{"formula": "In3Ga", "sg": "Pm-3m, cubic", "xc": "DFT-PBEsol", "volume [Å³/atom]": 24}
{"formula": "iridium(III) bromide (IrBr3)", "sg": "C2/m, monoclinic", "experimental value": "volume 25.96 Å³/atom (diffraction)", "xc": "rev-vdW-DF2", "volume [Å³/atom]": 27}
{"formula": "BaSr3Po4", "sg": "Pm-3m", "xc": "PET-MAD-S 1.6 (machine-learned potential)", "volume [Å³/atom]": 41}
{"formula": "Y6NiGe2", "sg": "P-62m, hexagonal", "xc": "MACE-MPA-0 (machine-learned potential)", "volume [Å³/atom]": 25}
{"formula": "SrBiCuS3", "sg": "Cmcm", "xc": "DFT-r2SCAN", "volume [Å³/atom]": 23}
{"formula": "Ag2TeI4", "sg": "I4/m, tetragonal", "xc": "PET-MAD-S 1.6 (machine-learned potential)", "volume [Å³/atom]": 37}
{"formula": "Al2InB3P3Sb3", "sg": "P31m, trigonal", "xc": "PET-OMAD-S (machine-learned potential)", "volume [Å³/atom]": 20}
{"formula": "Cs2ThI6", "sg": "P-3m1", "xc": "DFT-r2SCAN", "volume [Å³/atom]": 49}
{"formula": "Zn2SnGeAs4", "sg": "I-4, tetragonal", "xc": "DFT-r2SCAN", "volume [Å³/atom]": 24}
{"formula": "SrCaYAgSe4", "sg": "P2/m, monoclinic", "xc": "B1WC", "volume [Å³/atom]": 25}
{"formula": "chalcopyrite GaAlAs2", "sg": "I-42d, tetragonal", "xc": "DFT-PBEsol", "volume [Å³/atom]": 23}
{"formula": "Ta2NbSbO10", "sg": "Pm, monoclinic", "xc": "DFT-PBEsol", "volume [Å³/atom]": 17}
{"formula": "arsenic triselenide (As2Se3)", "sg": "Pnma, orthorhombic", "experimental value": "As2Se3 (P21/c): volume 25.93 Å³/atom (diffraction)", "xc": "DFT-PBEsol", "volume [Å³/atom]": 24}
{"formula": "Zn4TeSe3", "sg": "I4mm", "xc": "rVV10", "volume [Å³/atom]": 24}
{"formula": "TaW2Mo5", "sg": "I4/mmm, tetragonal", "xc": "DFT-PBEsol", "volume [Å³/atom]": 16}
{"formula": "HfS2Cl2", "sg": "C2/m, monoclinic", "xc": "rev-vdW-DF2", "volume [Å³/atom]": 23}